DFT results

beryllium monoxide (#223), external pressure of 10 GPa; PBEsol; lowest optical phonon at the zone centre (negative if imaginary) 308.9 cm⁻¹; mean lattice thermal conductivity at 300 K 72.06 W/(m K); mean lattice thermal conductivity at 300 K with a single isotope of each element 72.25 W/(m K); vs measured: BeO (P63mc) at ambient pressure: thermal conductivity 370 W/(m K) (300 K)
Rb₄STe (#166); r2SCAN; lowest optical phonon at the zone centre (negative if imaginary) 38.32 cm⁻¹; mean lattice thermal conductivity at 300 K 0.984 W/(m K); lattice thermal conductivity across the c axis at 300 K 0.937 W/(m K); lattice thermal conductivity along the c axis at 300 K 1.078 W/(m K); mean lattice thermal conductivity at 300 K with a single isotope of each element 0.986 W/(m K)